Calculated properties

crystal & space group & experiment & functional & energy of formation [eV per atom] \\
\hline
CuNiO2 & C2/m & - & hybrid DFT (HSE06) & -1.1 \\
AuUTe2 & P3m1 & - & DFT (PBE) & -0.3 \\
MgCo$_{2}$Sn & #139 & - & DFT (r2SCAN) & 0.0 \\
Ag$_{3}$AsO$_{4}$ & #218 & formation enthalpy = -634 kJ/mol (cubic, 298 K) & DFT (r2SCAN) & -0.7 \\
H$_{2}$SiB$_{2}$O$_{4}$ & #122 & - & DFT (PBE) & -1.8 \\
MgSiF$_{6}$ & #149 & - & DFT (r2SCAN) & -3.6 \\
MnBO$_{3}$ & #148 & - & r2SCAN+U+rVV10 & -2.3 \\
Cu$_{2}$MoSe$_{4}$ & #121 & - & optB86b-vdW & -0.3 \\
EuPt$_{4}$Ge$_{2}$ & #65 & - & DFT (r2SCAN) & -0.7 \\
K4InBr5 & I4/m & - & HSEsol & -1.6 \\
KAgFeTe$_{2}$ & #119 & - & DFT (r2SCAN) & -0.4 \\
KTiBr$_{3}$ & #194 & - & r2SCAN+rVV10 & -1.6 \\
RhSbTe & #29 & - & DFT (r2SCAN) & -0.6 \\
PtTaS$_{2}$ & #194 & - & DFT (r2SCAN) & -0.8 \\
LaCrO3 & R-3c & LaCrO3 (Pnma): formation enthalpy = -1536 kJ/mol (298.15 K, from solid-state cell emf measured at 875-1175 K) & DFT (r2SCAN) & -3.2 \\
BaNiN & #62 & - & r2SCAN+rVV10 & -0.6 \\
Li2Rh2Be15 & P-6m2 & - & DFT (PBE) & -0.2 \\
Co4 Na1 O5 & No. 6 & - & r2SCAN+U & -1.3 \\
BaGa$_{2}$GeS$_{6}$ & #1 & - & r2SCANh & -1.1 \\
CuZr$_{4}$S$_{8}$ & #216 & - & DFT (PBE) & -1.5 \\
TaW4Ge4 & I4/m & - & DFT (r2SCAN) & 0.0 \\
NaFe$_{2}$O$_{3}$ & #12 & - & r2SCAN+U & -1.6 \\
K2Si3Cl14 & Pm & - & r2SCAN+rVV10 & -1.6 \\
AgInS$_{2}$ & #166 & - & DFT (PBE) & -0.3 \\
MnBr$_{2}$ & #164 & formation enthalpy = -384.9 kJ/mol (hexagonal, 298 K) & DFT (r2SCAN) & -1.2 \\
ordered Hf$_{0.5}$Zr$_{0.5}$TiAl & #187 & - & DFT (r2SCAN) & -0.4 \\
CsV$_{3}$Bi$_{4}$Se & #191 & - & DFT (r2SCAN) & -0.3 \\
Ba$_{3}$ZnN & #12 & - & r2SCAN+rVV10 & -0.4 \\
LuAlF$_{6}$ & #225 & - & r2SCAN0 & -4.2 \\
Ge2SeS & Pmc21 & - & rev-vdW-DF2 & -0.3 \\
AuTcF7 & P-1 & - & r2SCAN+rVV10 & -1.9 \\
NbVF6 & Fm-3m & - & r2SCAN+U & -3.2 \\